DFT results

Compound; Space group; Case; experiment; Functional; Remark; Top optical phonon [cm⁻¹]
Hf4TiS6Se4; P3m1; under uniaxial strain of +1% in the [1-100] direction, other dimensions fixed; -; r2SCAN+D3(BJ); without LO-TO splitting; 328
Cs2Y2MgZnSe6; Amm2; -; -; r²SCAN; without LO-TO splitting; 343
Sc3NiCu2; Cmmm; +1.5% (001) biaxial strain; -; r²SCAN; without LO-TO splitting; 234
VMn3; Pm-3m; -; -; LDA; without LO-TO splitting; 383
Ag2HgGeTe4; I-4; -1.5% biaxial strain in the (001) plane; -; MACE-MPA-0 (machine-learned potential); without LO-TO splitting; 174
Ge6SiC; R3m; -1% [0001] uniaxial strain; -; r²SCAN; without LO-TO splitting; 751
PbMnF6; R-3; lattice parameters set to PbReF6 values; -; PBEsol; without LO-TO splitting; 585
wolframite-type nickel molybdate; -; -3% (001) biaxial strain, out-of-plane dimension fixed; unstrained NiMoO4 (P2/c): highest zone-centre phonon = 852 cm⁻¹ (polycrystal, 295 K, Raman spectroscopy); HSE06; "not the ground state; without LO-TO splitting"; 933
Ag2MnPbS4; I-42m; -; -; r²SCAN; without LO-TO splitting; 320
CaAg2GeS4; I222; -; -; PET-OMat-S (machine-learned potential); without LO-TO splitting; 360
SrSnSSe; P4/mmm; lattice parameters set to SrPbSSe values; -; PET-OMat-S (machine-learned potential); without LO-TO splitting; 183
YHfZr2; P4/mmm; -; -; HISS+SOC; without LO-TO splitting; 151
Be5Ti; P6/mmm; -; -; HSE06; without LO-TO splitting; 781
Be2HgZnSe4; Cm; under +5.4% shear between [100] and [010]; -; PBEsol; without LO-TO splitting; 509
Ba2MgIn3; Cm; +0.75% (001) biaxial strain; -; PBEsol; without LO-TO splitting; 213
Ba2PdH4; I4/mmm; -; -; WC; without LO-TO splitting; 1720